Calculations on manganese distannide in I4/mcm with r2SCAN yield a bulk modulus of 56 GPa.

Calculations on O1 Ti6 in P3̄1m with r2SCAN yield a bulk modulus of 142 GPa.

With r2SCAN, we obtain for Nb1 Ni2 Pb2 Sc1 in R3m a bulk modulus of 118 GPa.

With r2SCAN, we obtain for B8 Sc3 Zr1 in P6/mmm a bulk modulus of 207 GPa.

Calculations on O4 Pb1 Zr1 in Cmmm with r²SCAN+rVV10 yield a bulk modulus of 182 GPa.

With r2SCAN, we obtain for Hf2 N3 Sc1 in P3̄m1 a bulk modulus of 256 GPa.

Calculations on H1 Mn3 O6 in Pnma with r2SCAN yield a bulk modulus of 135 GPa.

Calculations on Ba3 Ga3 N5 in C2/c with r2SCAN yield a bulk modulus of 85 GPa.

With r2SCAN, we obtain for inverse trirutile Cr₂TeO₆ a bulk modulus of 223 GPa.

Calculations on HP-LaPtSn with PBEsol yield a bulk modulus of 106 GPa.

Calculations on α-PbO2-type germania with r2SCAN yield a bulk modulus of 263 GPa. As measured, it has a bulk modulus of 256 GPa (powder, diamond-anvil X-ray diffraction).

Calculations on Ba1 O8 P2 Ti1 in C2/m with r2SCAN yield a bulk modulus of 70 GPa.

With r2SCAN, we obtain for Cd1 Cu2 Se4 Si1 in I4̄2m a bulk modulus of 67 GPa.

With r2SCAN, we obtain for Ba3MgIr2O9 in P63/mmc a bulk modulus of 121 GPa.

Calculations on Sb2 Se2 Te1 in Pnma with r²SCAN+rVV10 yield a bulk modulus of 28 GPa.

With r2SCAN, we obtain for langbeinite-type Cs₂Mg₂W₃O₁₂ a bulk modulus of 44 GPa.